First-principles data

Task: estimate the DFT-LDA result for Cs₂Au₂SnS₄ (space group Fddd, orthorhombic).
Answer: calculated widest gap near the Fermi level 1.886 eV and calculated gap between filled and empty levels 1.886 eV

Q: What does RS-DDH give for a Se substitutional on Te in beta-TeO₃ (1 in 8)?
A: The calculated widest gap near the Fermi level is 3.173 eV and the calculated gap between filled and empty levels is 3.173 eV.
Measurements on undoped TeO3 (R-3c) find an optical gap of 3.1 eV (at an unstated temperature, by diffuse reflectance).

Task: estimate the r2SCAN0 result for Ba2LaTaO6 (space group R-3).
Answer: calculated widest gap near the Fermi level 6.252 eV and calculated gap between filled and empty levels 6.252 eV

Task: estimate the r2SCAN meta-GGA result for CaZn₃F₈ (space group Cm, monoclinic).
Answer: calculated widest gap near the Fermi level 4.640 eV and calculated gap between filled and empty levels 4.640 eV

Task: estimate the HSE06 hybrid DFT result for an Al substitutional on Ge (site 8 of 11) in Ge₁₁Si₅ (space group R3m, rhombohedral) (3.03% Al).
Answer: calculated widest gap near the Fermi level 0.858 eV and calculated gap between filled and empty levels 0.000 eV

Q: What does DFT (PBEsol) give for Cs2PtSSe (space group Imm2)?
A: The calculated widest gap near the Fermi level is 1.049 eV and the calculated gap between filled and empty levels is 1.049 eV.

Q: What does HSE06 hybrid DFT give for a Pt substitutional on Ta in beta-TaNO (1 in 8)?
A: The calculated widest gap near the Fermi level is 1.734 eV, the calculated gap between filled and empty levels is 1.734 eV, the net spin moment of the cell is 1 μB and the largest spin moment on one atom is 0.618 μB.
Experimentally, undoped TaNO (P21/c) has a band gap of 2.5 eV (approximate value).

Task: estimate the HSE06 hybrid DFT result for a neutral O vacancy (site 2 of 4) in CaMnGe2O7 (space group C2) (33-atom cell).
Answer: calculated widest gap near the Fermi level 1.970 eV, calculated gap between filled and empty levels 1.970 eV, net spin moment of the cell 9 μB and largest spin moment on one atom 3.392 μB

Q: What does DD-RSH-CAM give for neutral antisite Al on the In sublattice (site 1 of 2) in In₂AlN₃ (space group P6₃mc, hexagonal) (48-atom cell)?
A: The calculated widest gap near the Fermi level is 1.799 eV and the calculated gap between filled and empty levels is 1.799 eV.

Task: estimate the HSE12s result for the neutral O vacancy (site 3 of 3) in h-LiMnBO₃ (36-atom cell) (remark: not the ground state).
Answer: calculated widest gap near the Fermi level 3.171 eV, calculated gap between filled and empty levels 3.171 eV, net spin moment of the cell 30 μB and largest spin moment on one atom 4.497 μB

Q: What does r2SCAN+D3(BJ)-ATM give for neutral antisite Ge on the Ca sublattice in Ca₆GeO₈ (space group Fm3̄m, cubic) (30-atom cell)?
A: The calculated widest gap near the Fermi level is 1.998 eV and the calculated gap between filled and empty levels is 1.998 eV.

Q: What does DFT (PBEsol) give for the neutral S vacancy in Cd₃ZnSSe₃ (space group Pm, monoclinic) (32-atom cell)?
A: The calculated widest gap near the Fermi level is 1.251 eV and the calculated gap between filled and empty levels is 1.251 eV.

Task: estimate the r2SCANh result for CeFe₄B₄ (space group P4₂/n, tetragonal) (remark: doubtful).
Answer: calculated widest gap near the Fermi level 0.661 eV and calculated gap between filled and empty levels 0.661 eV

Q: What does HSE06+D3(BJ) give for a P substitutional on S (site 6 of 6) in HfTiS₃Se (space group Cm, monoclinic) (1 in 18)?
A: The calculated widest gap near the Fermi level is 0.800 eV and the calculated gap between filled and empty levels is 0.000 eV.

Task: estimate the DFT (PBEsol) result for the neutral In vacancy (site 3 of 5) in In₅GaP₃As₃ (space group Cm, monoclinic) (36-atom cell).
Answer: calculated widest gap near the Fermi level 0.201 eV and calculated gap between filled and empty levels 0.000 eV

Q: What does HSE12s give for the neutral Te vacancy (next to 4 Hg) in Hg₃ZnTe₄ (space group Amm2, orthorhombic) (32-atom cell)?
A: The calculated widest gap near the Fermi level is 1.135 eV and the calculated gap between filled and empty levels is 1.135 eV.

Task: estimate the BEEF-vdW result for the neutral Sn vacancy in CsRbSn₂O₃ (space group R3̄m, rhombohedral) (28-atom cell) (remark: doubtful: the moment doesn't fit the electron count, so bands are partly filled on this k-mesh).
Answer: calculated widest gap near the Fermi level 1.816 eV and calculated gap between filled and empty levels 0.000 eV

Task: estimate the MS1 result for a Ni substitutional on Al in beta-Al₂TiO₅ (space group Cmcm, orthorhombic) (25% Ni).
Answer: calculated widest gap near the Fermi level 0.481 eV and calculated gap between filled and empty levels 0.481 eV

Task: estimate the HISS result for a neutral Cs vacancy in CsNaHgTe2 (space group C2/m) (30-atom cell).
Answer: calculated widest gap near the Fermi level 2.420 eV, net spin moment of the cell 1 μB and largest spin moment on one atom 0.140 μB

Task: estimate the DD-RSH-CAM result for SrNi₂As₂O₈ (space group R3̄, rhombohedral).
Answer: calculated widest gap near the Fermi level 6.391 eV, calculated gap between filled and empty levels 6.391 eV and largest spin moment on one atom 1.850 μB

Q: What does r2SCAN meta-GGA give for a Cl substitutional on S (site 2 of 3) in Cd₄S₃Te (space group R3m, rhombohedral) (1 in 12)?
A: The calculated widest gap near the Fermi level is 0.223 eV and the calculated gap between filled and empty levels is 0.000 eV.

Task: estimate the DD-r2SCANH result for a Na substitutional on Ca (site 1 of 2) in CaMoO₄ (space group C2/m, monoclinic) (1 in 4).
Answer: calculated widest gap near the Fermi level 4.062 eV, calculated gap between filled and empty levels 2.673 eV, net spin moment of the cell 1 μB and largest spin moment on one atom 0.393 μB
As measured, undoped CaMoO4 (tetragonal scheelite, I41/a) has a band gap of 3.79 eV (powder, UV-vis diffuse reflectance).

Task: estimate the HSE06 hybrid DFT result for a Na substitutional on Zn in Cu₂ZnSnS₄ (space group I4̄2m, tetragonal) (1 in 4).
Answer: calculated widest gap near the Fermi level 1.256 eV and calculated gap between filled and empty levels 0.000 eV

Q: What does r2SCAN meta-GGA give for neutral antisite Ca on the Sr sublattice in SrCaHgP₂ (space group Cmc2₁, orthorhombic) (30-atom cell)?
A: The calculated widest gap near the Fermi level is 0.839 eV and the calculated gap between filled and empty levels is 0.839 eV.